DFT results

sulvanite copper niobium sulfide was studied in LDA, where its volume equals 19.1 Å³/atom. As measured, it has a volume of 20.80 Å³/atom (294 K, diffraction).
Within PBEsol, TiV4Mo (space group F-43m) (+1.6% [001] uniaxial strain, lateral dimensions fixed) is found to have a mean distance to the nearest neighbour of 2.602 Å, a shortest distance from V to its first shell of neighbours of 2.459 Å and a longest distance from V to its first shell of neighbours of 2.486 Å.